We ran r²SCAN+D3(BJ) on cinnabar (HgS) (P3221) (-4.5% biaxial strain in the (10-10) plane) and found that its unit-cell edge length c is 9.128 Å, its mass density is 8.389 g cm⁻³, its ⟨dNN⟩ is 2.388 Å, its shortest Hg–X distance (X in the first shell) is 2.382 Å, its longest Hg bond length in the first coordination shell is 2.397 Å and its out-of-plane strain ε⊥ for the (10-10) orientation is 4.595 %. In the lab, unstrained HgS (P3121) shows a density of 8.09 g/cm³ (vermilion). In the lab, unstrained HgS (cinnabar type (B9), P3121) shows a = 4.16, c = 9.52 Å.

We ran r²SCAN on the cesium thallium chloride Cs4TlCl5 (I4, No. 79) (+2.4% strain applied along the [100] axis) and found that its unit-cell edge length c is 6.942 Å, its mass density is 3.656 g cm⁻³, its ⟨dNN⟩ is 3.302 Å, its shortest Tl–X distance (X in the first shell) is 2.986 Å, its longest Tl bond length in the first coordination shell is 3.331 Å and its strain averaged over the two transverse directions is -0.668 %.

When the scandium aluminum nitride ScAl4N5 (I-4m2, No. 119) (-1.5% strain applied along the [100] axis) is calculated with r²SCAN, the unit-cell edge length c is 22.66 Å, the mass density is 3.341 g cm⁻³, the ⟨dNN⟩ is 1.913 Å, the shortest Sc–X distance (X in the first shell) is 2.063 Å, the longest Sc bond length in the first coordination shell is 2.066 Å and the strain averaged over the two transverse directions is 0.362 %.

When the sodium scandium lead oxide NaScPb2O6 (R3, No. 146) (+0.5% (10-10) biaxial strain) is calculated with r²SCAN, the unit-cell edge length c is 14.82 Å, the mass density is 7.190 g cm⁻³, the ⟨dNN⟩ is 2.133 Å, the shortest Pb–X distance (X in the first shell) is 2.125 Å, the longest Pb bond length in the first coordination shell is 2.287 Å and the out-of-plane strain ε⊥ for the (10-10) orientation is -0.428 %.

When tetragonal strontium tungstate (-1.6% strain applied along the [110] axis) is calculated with r²SCAN, the unit-cell edge length c is 11.99 Å, the mass density is 6.371 g cm⁻³, the ⟨dNN⟩ is 1.916 Å, the shortest Sr–X distance (X in the first shell) is 2.575 Å, the longest Sr bond length in the first coordination shell is 2.624 Å and the strain averaged over the two transverse directions is 0.488 %. When unstrained SrWO4 (scheelite, I41/a) is measured, the density is 6.35 g/cm³ (calculated from X-ray cell). When unstrained SrWO4 (tetragonal, I41/a) is measured, a = 5.4, c = 11.9 Å.

When chalcopyrite cadmium silicon arsenide (I-42d, No. 122) (+2% (100) biaxial strain) is calculated with HSE, the unit-cell edge length c is 11.18 Å, the mass density is 4.925 g cm⁻³, the ⟨dNN⟩ is 2.451 Å, the shortest Cd–X distance (X in the first shell) is 2.663 Å, the longest Cd bond length in the first coordination shell is 2.670 Å and the out-of-plane strain ε⊥ for the (100) orientation is -1.947 %. In experiments on unstrained CdSiAs2 (chalcopyrite, I-42d), a = 5.884, c = 10.882 Å (298 K) and the density is 5.12 g/cm³ (X-ray density, X-ray diffraction).

We ran r²SCAN on the yttrium molybdenum oxide Y6MoO12 (R-3, No. 148) (+1.5% strain applied along the [11-20] axis) and found that its unit-cell edge length c is 9.299 Å, its mass density is 5.299 g cm⁻³, its ⟨dNN⟩ is 2.096 Å, its shortest O–X distance (X in the first shell) is 1.927 Å, its longest O bond length in the first coordination shell is 2.290 Å and its strain averaged over the two transverse directions is -0.464 %.

When LiScAlBiO6 (R3) (+1.5% uniaxial strain along [1-100]) is calculated with r²SCAN, the unit-cell edge length c is 13.80 Å, the mass density is 5.777 g cm⁻³, the ⟨dNN⟩ is 1.971 Å, the shortest Al–X distance (X in the first shell) is 1.901 Å, the longest Al bond length in the first coordination shell is 1.975 Å and the strain averaged over the two transverse directions is -0.415 %.

When LaAuGa6 intermetallic (P4/mmm, No. 123) (-2% (100) biaxial strain) is calculated with r²SCAN, the unit-cell edge length c is 7.556 Å, the mass density is 8.110 g cm⁻³, the ⟨dNN⟩ is 2.623 Å, the shortest Au–X distance (X in the first shell) is 2.602 Å, the longest Au bond length in the first coordination shell is 2.657 Å and the out-of-plane strain ε⊥ for the (100) orientation is 2.127 %.

When Ag5Cu3 (P4/mmm) is calculated with r²SCAN (remark: doubtful: two programs disagree under PBEsol), the unit-cell edge length c is 15.14 Å and the mean Ag-site bond distance (CN = 12) is 2.802 Å.

When the yttrium gallium nitride YGaN2 (P-4m2, No. 115) (+0.5% strain applied along the [100] axis) is calculated with r²SCAN, the unit-cell edge length c is 4.838 Å, the mass density is 5.280 g cm⁻³, the ⟨dNN⟩ is 2.074 Å, the shortest Ga–X distance (X in the first shell) is 2.022 Å, the longest Ga bond length in the first coordination shell is 2.027 Å and the strain averaged over the two transverse directions is -0.166 %.

When Ba2MgS2Br2 (I4/mmm) (+2% biaxial strain in the (100) plane) is calculated with r²SCAN, the unit-cell edge length c is 17.04 Å, the mass density is 4.097 g cm⁻³, the ⟨dNN⟩ is 2.845 Å, the shortest Mg–X distance (X in the first shell) is 2.455 Å, the longest Mg bond length in the first coordination shell is 2.533 Å and the out-of-plane strain ε⊥ for the (100) orientation is -1.155 %.

When wurtzite ZnTe (P63mc) (+0.75% biaxial strain in the (10-10) plane) is calculated with r²SCAN, the unit-cell edge length c is 7.154 Å, the mass density is 5.551 g cm⁻³, the ⟨dNN⟩ is 2.649 Å, the shortest Te–X distance (X in the first shell) is 2.649 Å, the longest Te bond length in the first coordination shell is 2.666 Å and the out-of-plane strain ε⊥ for the (10-10) orientation is -0.529 %. When unstrained ZnTe (sphalerite type, F-43m) is measured, the density is 5.641 g/cm³ (298 K, X-ray diffraction). When unstrained ZnTe (wurtzite, P63mc) is measured, a = 4.31, c = 7.09 Å (298 K).

We ran HSE on Cd2Zn4S3Se3 (P3m1, No. 156) (-0.5% (10-10) biaxial strain) and found that its unit-cell edge length c is 19.92 Å, its mass density is 4.889 g cm⁻³, its ⟨dNN⟩ is 2.432 Å, its shortest Zn–X distance (X in the first shell) is 2.343 Å, its longest Zn bond length in the first coordination shell is 2.468 Å and its out-of-plane strain ε⊥ for the (10-10) orientation is 0.454 %.

When the yttrium lutetium aluminum oxide Y2LuAlO6 (R-3, No. 148) (-1% (10-10) biaxial strain) is calculated with r²SCAN, the unit-cell edge length c is 13.20 Å, the mass density is 6.632 g cm⁻³, the ⟨dNN⟩ is 1.999 Å, the shortest Lu–X distance (X in the first shell) is 2.170 Å, the longest Lu bond length in the first coordination shell is 2.185 Å and the out-of-plane strain ε⊥ for the (10-10) orientation is 0.578 %.

When germanium monohydride (R-3m, No. 166) is calculated with r²SCAN+D3(BJ) (remark: doubtful), the unit-cell edge length c is 14.03 Å.

We ran r²SCAN on the potassium rubidium platinum hydride KRb3Pt2H4 (P-4m2, No. 115) (-0.8% strain applied along the [100] axis) and found that its unit-cell edge length c is 8.034 Å, its mass density is 4.409 g cm⁻³, its ⟨dNN⟩ is 2.135 Å, its shortest H–X distance (X in the first shell) is 1.656 Å, its longest H bond length in the first coordination shell is 1.657 Å and its strain averaged over the two transverse directions is 0.248 %.

We ran r²SCAN on the barium strontium tin nitride BaSrSn2N4 (I-4, No. 82) (-0.5% strain applied along the [110] axis) and found that its unit-cell edge length c is 7.862 Å, its mass density is 6.042 g cm⁻³, its ⟨dNN⟩ is 2.224 Å, its shortest Ba–X distance (X in the first shell) is 2.718 Å, its longest Ba bond length in the first coordination shell is 2.718 Å and its strain averaged over the two transverse directions is 0.242 %.

We ran r²SCAN on CaMgSi2Al (I-4m2, No. 119) (remark: doubtful: two programs disagree under PBEsol) and found that its unit-cell edge length c is 11.10 Å.

When RhPdO2 (R-3m) (-3% uniaxial strain along [11-20]) is calculated with r²SCAN, the unit-cell edge length c is 18.21 Å, the mass density is 8.426 g cm⁻³, the ⟨dNN⟩ is 2.004 Å, the shortest O–X distance (X in the first shell) is 1.999 Å, the longest O bond length in the first coordination shell is 2.029 Å and the strain averaged over the two transverse directions is 0.924 %. Experimentally, unstrained RhPdO2 (R-3m) has a = 3.021, c = 18.083 Å (powder X-ray diffraction).

When Zr2N2O (I4/mmm, No. 139) is calculated with r²SCAN (remark: doubtful: two programs disagree under PBEsol), the unit-cell edge length c is 11.06 Å.

When 3R-copper indium oxide (+1.5% strain applied along the [11-20] axis) is calculated with HSE, the unit-cell edge length c is 17.29 Å, the mass density is 6.322 g cm⁻³, the ⟨dNN⟩ is 1.921 Å, the shortest Cu–X distance (X in the first shell) is 1.837 Å, the longest Cu bond length in the first coordination shell is 1.837 Å and the strain averaged over the two transverse directions is -0.380 %. Experimentally, unstrained CuInO2 (3-layer polytype, R-3m) has a = 3.29, c = 17.39 Å (powder).

When the indium aluminum gallium selenide In2AlGaSe4 (Cm, No. 8) is calculated with HSE (remark: doubtful: a label or description may not fit the structure that was computed), the unit-cell edge length c is 6.396 Å.

When the copper cadmium gallium selenide CuCd2GaSe4 (I-4, No. 82) (-1.2% (110) biaxial strain) is calculated with HSE, the unit-cell edge length c is 11.52 Å, the mass density is 5.592 g cm⁻³, the ⟨dNN⟩ is 2.478 Å, the shortest Ga–X distance (X in the first shell) is 2.418 Å, the longest Ga bond length in the first coordination shell is 2.426 Å and the out-of-plane strain ε⊥ for the (110) orientation is 1.040 %.

When scheelite lutetium orthovanadate (+2.4% (110) biaxial strain) is calculated with r²SCAN, the unit-cell edge length c is 11.26 Å, the mass density is 6.907 g cm⁻³, the ⟨dNN⟩ is 1.819 Å, the shortest V–X distance (X in the first shell) is 1.718 Å, the longest V bond length in the first coordination shell is 1.740 Å and the out-of-plane strain ε⊥ for the (110) orientation is -2.053 %. Experiment gives LuVO4 (zircon-type, I41/amd) a density of 6.266 g/cm³ (single crystal, 296 K, X-ray density, single-crystal X-ray diffraction).

We ran r²SCAN on BSi2P (I-42d, No. 122) (+1.2% strain applied along the [100] axis) and found that its unit-cell edge length c is 9.830 Å, its mass density is 2.663 g cm⁻³, its ⟨dNN⟩ is 2.088 Å, its shortest Si–X distance (X in the first shell) is 2.018 Å, its longest Si bond length in the first coordination shell is 2.019 Å and its strain averaged over the two transverse directions is -0.270 %.

We ran GGA-PBEsol on AgCdVSO3 (P1, No. 1) (remark: doubtful) and found that its unit-cell edge length c is 5.370 Å.

We ran r²SCAN on Co2AgAl intermetallic (Fmmm, No. 69) (remark: doubtful: two programs disagree under PBEsol) and found that its unit-cell edge length c is 7.388 Å.

We ran r²SCAN on PbGe2Cl6 (C2/m) (remark: doubtful: two programs disagree under PBEsol) and found that its unit-cell edge length c is 6.586 Å.

We ran r²SCAN on Sr4SbTe2Cl (I4/mmm) (+2.4% biaxial strain in the (100) plane) and found that its unit-cell edge length c is 13.69 Å, its mass density is 4.175 g cm⁻³, its ⟨dNN⟩ is 3.270 Å, its shortest Sr–X distance (X in the first shell) is 3.253 Å, its longest Sr bond length in the first coordination shell is 3.592 Å and its out-of-plane strain ε⊥ for the (100) orientation is -0.677 %.

We ran GGA-PBEsol on the sodium dysprosium sulfide NaDyS2 (R-3m, No. 166) (+1% (11-20) biaxial strain) and found that its unit-cell edge length c is 19.92 Å, its mass density is 4.641 g cm⁻³, its ⟨dNN⟩ is 2.765 Å, its shortest Dy–X distance (X in the first shell) is 2.718 Å, its longest Dy bond length in the first coordination shell is 2.731 Å and its out-of-plane strain ε⊥ for the (11-20) orientation is -0.493 %. As measured, unstrained NaDyS2 (R-3m) has a = 3.979, c = 19.898 Å (powder, diffraction).

We ran GGA-PBEsol on the rubidium mercury selenide Rb2HgSe2 (I4/mmm, No. 139) (remark: doubtful) and found that its unit-cell edge length c is 17.02 Å.